Calculated properties

Within r2SCAN+rVV10, Ag2Nb4O11 in C2/m (remark: doubtful) is found to have a hole mass (harmonic mean over directions) of 2.558 m_e. Ba2In2O5 in Ima2 was studied in optB88-vdW (remark: doubtful), where its hole mass (harmonic mean over directions) equals 0.747 m_e. ScSi2TaO8 in I-4m2 (uniaxially strained by +1% along [001]) was studied in optB86b-vdW, where its hole mass (harmonic mean over directions) equals 2.507 m_e. Within LDA+U, TlLiNiF4 in I4mm is found to have a hole mass (harmonic mean over directions) of 1.293 m_e and a largest spin moment on one atom of 1.756 μB. Within DFT (PBE), cubic CsPbBr3 is found to have a hole mass (harmonic mean over directions) of 0.176 m_e. In the lab, CsPbBr3 (Pnma) shows a hole mass of 0.24 m_e (single crystal, angle-resolved photoelectron spectroscopy). AlBN2 in Cm (under biaxial strain of -0.5% in the (001) plane) was studied in r2SCAN+rVV10 (remark: doubtful), where its hole mass (harmonic mean over directions) equals 0.934 m_e. h-BN in P63/mmc (under biaxial strain of +3% in the (0001) plane) was studied in vdW-DF (remark: doubtful), where its hole mass (harmonic mean over directions) equals 1.006 m_e. Sc3InO6 in R3 was studied in mBJ (remark: doubtful), where its hole mass (harmonic mean over directions) equals 2.485 m_e. In2Al3As4Sb in Cm (in the Ga2Al3As4Sb lattice) was studied in DFT (PBEsol), where its hole mass (harmonic mean over directions) equals 0.180 m_e. Within TASK, GaAl2As3 in I-4m2 (uniaxially strained by -1% along [001]) is found to have a hole mass (harmonic mean over directions) of 0.252 m_e. ordered Cd0.25Zn0.75S in P3m1 was studied in DFT (PBE), where its hole mass (harmonic mean over directions) equals 0.489 m_e. PbTi2SiO8 in P3m1 (pressurized to 2 GPa) was studied in DFT (r2SCAN) (remark: doubtful), where its hole mass (harmonic mean over directions) equals 1.395 m_e. Within DFT-LDA, Al2InN3 in P-3m1 (remark: doubtful) is found to have a hole mass (harmonic mean over directions) of 0.760 m_e. marcasite-type RuAs2 in Pnnm was studied in DFT (PBEsol), where its hole mass (harmonic mean over directions) equals 0.280 m_e. Ba3ZrTi2O9 in Pmm2 (at 4 GPa) was studied in DFT (PBE) (remark: doubtful), where its hole mass (harmonic mean over directions) equals 1.273 m_e. MgSn2O5 in Cmcm (+2% strain along the [010] axis, no transverse cell relaxation) was studied in DFT (PBEsol) (remark: doubtful), where its hole mass (harmonic mean over directions) equals 1.428 m_e. LiTaTeO6 in Imma was studied in DFT (PBEsol), where its hole mass (harmonic mean over directions) equals 1.299 m_e, its shear modulus (Hill average) equals 83.59 GPa, its Young's modulus (Hill average) equals 201.7 GPa, its Poisson's ratio (Hill average) equals 0.206 and its longitudinal speed of sound in a polycrystal equals 6.661 km/s. ordered MgSe0.25Te0.75 in P3m1 was studied in DFT (PBEsol), where its hole mass (harmonic mean over directions) equals 0.498 m_e. LaYH6O6 in P-6 (under biaxial strain of -2.4% in the (0001) plane) was studied in DFT (r2SCAN), where its hole mass (harmonic mean over directions) equals 1.054 m_e, its energy relative to the unstrained cell equals 4.478 meV/atom and its mean in-plane stress, positive in tension equals -2.877 GPa. Sr4ZrHf3O12 in Pmmm (at 2 GPa) was studied in DFT (PBE) (remark: doubtful), where its hole mass (harmonic mean over directions) equals 1.202 m_e. Within BLYP+D3, CdS in P63mc is found to have a hole mass (harmonic mean over directions) of 0.318 m_e. Experimentally, CdS (phase not stated) has a hole mass of 0.8 m_e (weighted average). Within r2SCAN+D4, rhombohedral LaGaO3 in R-3c (-0.75% uniaxial strain along [0001]) (remark: doubtful) is found to have a hole mass (harmonic mean over directions) of 1.271 m_e. Within revTPSS, SrCaHfTiO6 in F-43m (remark: doubtful) is found to have a hole mass (harmonic mean over directions) of 1.172 m_e. Within AM05, MgBi2HfO6 in R3 (remark: doubtful) is found to have a hole mass (harmonic mean over directions) of 1.681 m_e. Within DFT (PBE), KAg2PS4 in I-42m (+2% biaxial strain in the (100) plane) is found to have a hole mass (harmonic mean over directions) of 0.723 m_e. Cs2LiInCl6 in Fm-3m was studied in DFT (PBEsol) (remark: doubtful), where its hole mass (harmonic mean over directions) equals 1.325 m_e. YSc2In3N6 in Cm (-1.2% biaxial strain in the (001) plane) was studied in DFT (PBE) (remark: doubtful), where its hole mass (harmonic mean over directions) equals 0.542 m_e. Within DFT (r2SCAN), TlPbBr3 in Pm-3m (in the KPbBr3 lattice) is found to have a hole mass (harmonic mean over directions) of 0.169 m_e, a shear modulus (Hill average) of 7.54 GPa, a Young's modulus (Hill average) of 20.23 GPa, an elastic constant C11 of 51.68 GPa and an elastic constant C12 of 6.07 GPa. Al3B5N8 in Cm (uniaxially strained by +2% along [100]) was studied in GLLB-SC (remark: doubtful), where its hole mass (harmonic mean over directions) equals 0.728 m_e. Within DFT (PBE), Mn2Ta2O7 in Fd-3m (under biaxial strain of +0.8% in the (001) plane) (remark: not the ground state) is found to have a hole mass (harmonic mean over directions) of 1.939 m_e, a largest spin moment on one atom of 4.553 μB, an energy relative to the unstrained cell of 1.260 meV/atom and a mean in-plane stress, positive in tension of 2.276 GPa. Within GLLB-SC, Sn5ZnO6 in Pmm2 (uniaxially strained by -1% along [010]) is found to have a hole mass (harmonic mean over directions) of 0.800 m_e. BiSbSTe2 in R3m (under biaxial strain of -2% in the (0001) plane) was studied in r2SCAN+D4, where its hole mass (harmonic mean over directions) equals 1.134 m_e, its energy relative to the unstrained cell equals 6.608 meV/atom and its mean in-plane stress, positive in tension equals -1.748 GPa.